We ran GGA-PBEsol on tetragonal MoCuNi2 (I-4m2) and found that its bulk modulus B is 238 GPa.
When trigonal InCdBiCl6 (P312) is calculated with HSE, the calculated Eg^dir is 4.070 eV, the Hill-averaged shear modulus GH is 5.12 GPa, the VRH-averaged elastic modulus E is 13.77 GPa, the C11 is 29.73 GPa, the C12 is 17.57 GPa and the C13 is 10.38 GPa.
We ran PBEsol+DMFT on Sc6Co4NiPd (I4/mmm) and found that its highest long-lived on-site d-electron moment in the paramagnetic (PM) phase is 0.342 μ_B, its highest instantaneous on-site magnetic moment of the d electrons is 1.447 μ_B and its quasiparticle mass enhancement is 1.510.
When Cd2ZnSeTe2 (P3m1) is calculated with HSE, the calculated Eg^dir is 1.314 eV.
We ran GGA-PBEsol on tetragonal Al2AsSb (I-42d) and found that its calculated band gap is 1.2 eV.
We ran r²SCAN+D3(BJ) on rhombohedral HfZr2S6 (R-3) and found that its lowest zone-center optical phonon frequency (negative if imaginary) is 62.10 1/cm.
We ran HSE on rhombohedral Mg2PtGaO6 (R3) and found that its average volume per atom is 10 Å³ per atom.
We ran GGA-PBEsol on hexagonal InGaYP3 (P6_3mc) and found that its average electron effective mass is 0.09 m_0.
We ran GGA-PBEsol on rhombohedral Hf2PtNiGe2 (R3m) and found that its ΘD (elastic) is 318.1 K.
When rhombohedral Al5N2As3 (R3m) is calculated with r²SCAN+SOC, the average volume per atom is 17 Å³ per atom.
We ran GGA-PBEsol on tetragonal Ga4AlAs5 (I-4m2) and found that its orientationally averaged effective hole mass (harmonic average) is 0.103 m_0, its Hill-averaged shear modulus GH is 42.41 GPa, its VRH-averaged elastic modulus E is 105.8 GPa, its ν (Hill average) is 0.247 and its Vickers hardness HV from an empirical formula is 6.404 GPa.
When tetragonal BeAg2SnTe4 (I-4) is calculated with GGA-PBEsol, the bulk modulus B is 49 GPa.
When monoclinic RbAsH2 (Cm) (using the CsAsH2 cell parameters) is calculated with HSE06@PBE, the calculated Eg^dir is 2.287 eV.
When hexagonal Lu2ZnC (P6_3/mmc) is calculated with HSE (remark: doubtful: it relaxed to a cell whose proportions differ from the given one's by over 8%), the average volume per atom is 20 Å³ per atom.
When trigonal CsPbSbBr6 (P312) is calculated with MS2, the calculated band gap is 3.0 eV.
We ran r²SCAN on Na3MoO3F3 (R3) (-3% biaxial strain in the (0001) plane) and found that its ε⊥ (normal to the (0001) plane) is 2.911 %.
We ran LDA on NaLaSe2 (R-3m) and found that its calculated Eg^dir is 2.399 eV.
We ran HSE on MoPt2-type WPt2 (under 8 GPa pressure) and found that its near-Fermi-level density of states (DOS, window half-width ≈ 0.2 eV) is 0.424 states/eV per atom and its average band velocity magnitude at EF is 6.970 10⁵ m/s.
We ran r²SCAN on monoclinic Y3AgO6 (P2/m) (remark: doubtful) and found that its orientationally averaged effective hole mass (harmonic average) is 2.162 m_0.
When MgSiSb2 (Cm) is calculated with TPSS (remark: doubtful: it includes the strain energy of another functional's geometry), the enthalpy of formation is 0.0 eV atom⁻¹.
We ran r²SCAN on orthorhombic IrCoCu2Al4 (Cmm2) (remark: doubtful) and found that its dimensionless electron–phonon coupling λel-ph is 0.146 and its electron mean free path λ (300 K) is 68.02 nm.
When In2SbP (P-4m2) is calculated with LDA, the C44 is 32.13 GPa, the ν (Hill average) is 0.304, the Vickers hardness HV from an empirical formula is 3.821 GPa, the longitudinal acoustic velocity (polycrystalline average) is 4.053 km/s, the vt (polycrystal) is 2.151 km/s and the ΘD (elastic) is 232.9 K.
We ran r²SCAN+D3(BJ)+SOC on trigonal SnReS3Se (P3m1) and found that its near-Fermi-level density of states (DOS, window half-width ≈ 0.2 eV) is 0.356 states/eV per atom.
When tetragonal MgTl2SiTe4 (I-42m) (uniaxial strain ε = +3% along [100]) is calculated with r²SCAN, the average volume per atom is 33 Å³ per atom.
We ran GFN1-xTB (tight binding) on rock-salt GaN (Fm-3m) (-2% uniaxial strain along [001]) and found that its average volume per atom is 11 Å³ per atom. Measurements on unstrained GaN (P63mc) find a volume of 11.52 Å³/atom (diffraction).
We ran r²SCAN on rhombohedral NiZrF6 (R-3) and found that its enthalpy of formation is -3.4 eV atom⁻¹.
We ran SCAN+rVV10 on rhombohedral Ag3Au3O4 (R-3m) and found that its near-Fermi-level density of states (DOS, window half-width ≈ 0.4 eV) is 0.463 states/eV per atom and its enthalpy of mixing ΔH_mix from the R-3m end members Au3O2 and Ag3O2 is -3.180 meV atom⁻¹.
When CrCo2 (P63/mmc) is calculated with GGA-PBEsol (remark: without LO-TO splitting), the ω_max(Γ) is 345 1/cm.
When orthorhombic strontium peroxide (Immm) (using the CaO2 cell parameters) is calculated with r²SCAN, the lowest zone-center optical phonon frequency (negative if imaginary) is 247.0 1/cm.
We ran r²SCAN on tetragonal BaIr2Sb2 (I4/mmm) and found that its C33 is 80.59 GPa, its C44 is 29.01 GPa, its ν (Hill average) is 0.294, its longitudinal acoustic velocity (polycrystalline average) is 3.474 km/s, its vt (polycrystal) is 1.877 km/s and its ΘD (elastic) is 213.3 K.
When monoclinic In4SeS3 (Cm) ((100) biaxial strain, ε = +0.5%) is calculated with rVV10 (remark: without LO-TO splitting), the ω_max(Γ) is 281 1/cm.
When triclinic In2P2S2Te5Se (P1) (uniaxial strain ε = +0.5% along [010]) is calculated with r²SCAN (remark: doubtful), the static dielectric constant κ is 13.